Q: What does HISS give for the (110) surface of ScAu2Zn (Fm-3m) (4.6 Å film)?
A: The computed Eg is 0.00 eV.

Q: What does DFT (PBEsol) give for a slab model of the (10-10) surface of LuAgSn (roughly 8 Å in thickness, outermost Ag sites occupied by Au)?
A: The computed Eg is 0.00 eV.

Task: estimate the MACE-MPA-0 (machine-learned potential) result for triclinic AgAuHg2S2 (P-1, triclinic).
Answer: compression modulus 20 GPa

Q: What does vdW-DF2 give for Se_{Ag} in α-silver gallium oxide (1/7 substitution)?
A: The computed widest band gap in the vicinity of the Fermi level is 0.590 eV and the computed gap between the highest occupied and lowest unoccupied levels is 0.000 eV.
Experiment gives undoped AgGaO2 (3-layer polytype, R-3m) a band gap of 2.5 eV (powder, diffuse reflectance).

Q: What does N12 give for W2C3 (Imm2)?
A: The average volume per atom is 11.4 Å3/atom.

Task: estimate the BEEF-vdW result for a neutral Te vacancy (site 4 of 5) in Cd2Zn3Te5 (Cm) (30-atom cell, from the pure elements) (remark: doubtful: it includes the strain energy of another functional's geometry).
Answer: formation energy 2.31 eV

Q: What does HISS give for the tetragonal manganese disilicide (001) surface (I4/mmm, tetragonal) (thickness t = 3.7 Å) (remark: doubtful)?
A: The E_vac − EF is 4.94 eV.

Task: estimate the AM05 result for Na_{Mg} in monoclinic ordered MgSiP0.5As1.5 (C2, monoclinic) (1/8 substitution).
Answer: computed widest band gap in the vicinity of the Fermi level 0.825 eV and computed gap between the highest occupied and lowest unoccupied levels 0.154 eV